Simulation summary

When CsMn4O8 [I4/m] is calculated with DFT-r2SCAN, the largest local spin magnetic moment μ_spin is 3.280 μB.

When orthorhombic YCrCo4 [Immm] is calculated with DFT-PBE, the largest local spin magnetic moment μ_spin is 1.630 μB.

We ran DFT-r2SCAN on trigonal MnZn7O8 [P3m1] and found that its largest local spin magnetic moment μ_spin is 4.460 μB.

When orthorhombic FeNiBi2O8 [Imm2] is calculated with PBE+U, the largest local spin magnetic moment μ_spin is 4.180 μB.

When Ni2V3SbO8 [C2] is calculated with DFT-r2SCAN, the largest local spin magnetic moment μ_spin is 1.800 μB.

We ran HSEsol on NbV3S8 [C2/m] and found that its largest local spin magnetic moment μ_spin is 1.502 μB.

When LiFePO4 [R-3] (+3% biaxial strain in the (0001) plane) is calculated with LDA+U (remark: not the ground state), the largest local spin magnetic moment μ_spin is 3.726 μB. In the lab, unstrained LiFePO4 (olivine, Pnma) shows an ordered moment of 3.93 μB (single crystal, for Fe, 10 K, single-crystal neutron diffraction).

When trigonal Mn2Fe2V2O9 [P-3c1] is calculated with DFT-r2SCAN, the largest local spin magnetic moment μ_spin is 4.410 μB.